Simulation summary

Compound	Space group	Method	V/N [Å³/atom]	lab value
rocksalt CrN	Fm-3m	r2SCAN	8.9	volume = 8.92 Å³/atom (diffraction)
trigonal Fe5Ge	P-3m1	r2SCAN+rVV10	11.8	-
Bi2Ta3S6	P63/mcm	r2SCAN	22.7	-
KSbCl4	P2/c	vdW-DF3-opt2	29.2	-
Sr2AgCd	Amm2	r2SCAN	33.7	-
tetragonal Co9Ge4B2	I-42m	r2SCAN	10.7	-
Ca7MgZn8O16	Cm	r2SCANh	11.6	-
Ta3GaC	Cmcm	r2SCAN	14.6	-
TlLa4Te3	I4/mmm	r2SCAN+rVV10	34.1	-
triclinic Li3AuNb8O22	P1	r2SCANh	12.2	-
hexagonal BaPd3Au2	P6/mmm	r2SCAN	20.5	-
quadruple perovskite YCu3Fe4O12	Im-3	r2SCAN	9.7	volume = 9.76 Å³/atom (300 K, diffraction)
orthorhombic In12RuV3O28	Imm2	r2SCAN	12.0	-
triclinic KAsO3	P-1	r2SCAN	17.6	KAsO3 (P21/c): volume = 17.39 Å³/atom (300 K, diffraction)
NbV3Sb4O20	P2	r2SCAN+rVV10	12.3	-
orthorhombic Ca3Cd4Sn4	Immm	r2SCAN+rVV10	26.2	-